We ran PBEsol on tetragonal WMnFeGa (P4_222) (at p = 5 GPa) and found that its computed band gap Eg is 0.00 eV.

We ran HSE06 on tetragonal HfZrCN (P4mm) and found that its computed band gap Eg is 0.00 eV.

We ran LDA on Sr2ZrPbO6 (C2/m) and found that its computed band gap Eg is 2.29 eV.

When triclinic C22H15I2O6P (P1) is calculated with r2SCAN+D3(BJ), the computed band gap Eg is 2.94 eV.

We ran HISS on orthorhombic MoP2 (Cmc2_1) (at p = 3 GPa) and found that its computed band gap Eg is 0.00 eV. In the lab, MoP2 (orthorhombic Cmc21) at ambient pressure shows a band gap of 0 eV (metallic, no gap).

When hexagonal TiCr2AlC2 (P6_3/mmc) ([0001] axis strained uniaxially by +2%) is calculated with PBEsol+DMFT, the computed band gap Eg is 0.00 eV.

When monoclinic AgHg2GaS2Se2 (Cm) (lattice fixed to that of AgCd2GaS2Se2) is calculated with HSE06, the computed band gap Eg is 0.66 eV.

When Y4Au4SiGe3 (Cm) (-2.4% biaxial strain in the (010) plane) is calculated with HISS, the computed band gap Eg is 0.00 eV.

When monoclinic Cr2TiNbN4 (Cm) is calculated with vdW-DF-cx, the computed band gap Eg is 0.00 eV.

We ran PBEsol on orthorhombic NbNi2 (Immm) (under +2.4% shear between [001] and [100]) and found that its computed band gap Eg is 0.00 eV.

When cubic BaSrYFeO6 (F-43m) is calculated with HSE06, the computed band gap Eg is 1.99 eV.

When VCo3 (I4/mmm) is calculated with PBEsol, the computed band gap Eg is 0.00 eV.

When cubic TlCdF3 is calculated with WC, the computed band gap Eg is 3.71 eV.

We ran LDA on 4H-SnS2 (P63mc) (at 4 GPa) and found that its computed band gap Eg is 0.69 eV. Measurements on SnS2 (4-layer polytype, P63mc) at ambient pressure find a band gap of 2.22 eV (optical absorption).

We ran HSE06 on cubic TiGa3 (Pm-3m) and found that its computed band gap Eg is 0.00 eV. As measured, TiGa3 (tetragonal, I4/mmm) has a band gap of 0 eV (a metal, no gap).

We ran HSE06 on monoclinic Pb2O3 (P2_1/c) and found that its computed band gap Eg is 2.08 eV.